Calculated properties

BeAg2GeS4 (I-4) was studied in HSE06, where its calculated electronic band gap equals 2.7 eV.

Within HSE06, Ba2ZrTiO6 (C2/m) (on the lattice of Sr2ZrTiO6) is found to have a calculated electronic band gap of 4.1 eV. As measured, unstrained Ba2ZrTiO6 (alloy, Pm-3m) has a band gap of 3.3 eV (diffuse reflectance).

spinel nickel germanate was studied in optB88-vdW+U, where its calculated electronic band gap equals 2.1 eV.

Within DD-r2SCANH, strontium hafnate (SrHfO3) (Cmcm) (+3% biaxial strain in the (010) plane) is found to have a calculated electronic band gap of 6.4 eV. Experiment gives unstrained SrHfO3 (cubic perovskite, Pm-3m) a band gap of 6.1 eV.